First-principles data

formula	symmetry	system	measured	method	theoretical min. direct gap [eV]
MgSnN$_{2}$	P3m1	(11-20) facet, 5.2 Å film	bulk MgSnN2 (alloy, Fm-3m): band gap = 2.3 eV	HSE03	0.881
TaNbO$_{5}$	Pmn2$_{1}$	-	-	GGA-PBE	2.900
Janus SnSSe	P3m1	sheet, 1 layer	-	DFT-LDA	1.243
GaAl2AsSb2	P3m1	(11-20) surface, 6.4 Å film	-	HSE06@PBE	0.868
As4P3Br3	Cm	sheet, 2 layers	-	HSE06@PBE	1.216
gamma-InSe	-	sheet, 2 layers	bulk InSe (rhombohedral, R3m): smallest direct gap = 1.35 eV	PBE+D3(BJ)	1.097
ZnI$_{2}$O$_{6}$	P3	-	-	PBEsol+D3	2.863
rutile SnO$_{2}$	-	(001) facet, 8.0 Å film	bulk SnO2 (rutile, P42/mnm): band gap = 3.6 eV (single crystal)	PBEsol+D3(BJ)	0.605
galena (PbS)	-	(001) facet, 12.1 Å film	bulk PbS (rocksalt, Fm-3m): smallest direct gap = 0.41 eV (300 K)	HSE06@PBE	1.822
ordered SbSBr$_{0.5}$I$_{0.5}$	Pmn2$_{1}$	sheet, 1 layer	-	PBE+D3(BJ)	1.816
YNbO$_{4}$	P2/c	-	YNbO4 (C2/c): band gap = 4.1 eV	PW91	3.649
Li3AgCl3Br	I4mm	(100) surface, 5.2 Å film	-	GLLB-SC	6.161
wurtzite SiC	-	(11-20) facet, 9.2 Å film, hydrogen-capped	bulk SiC (3C, F-43m): smallest direct gap = 6.0 eV (298 K)	HSE06@PBE	3.819
SnGe$_{4}$Si	Imm2	-	-	HSE06 hybrid DFT	0.630
MoSeTe	R3m	-	-	DFT-LDA	1.339
GaS	P6$_{3}$mc	-	GaS (P63/mmc): smallest direct gap = 2.92 eV (modulated reflectance at room temperature)	HSE06@PBE	2.647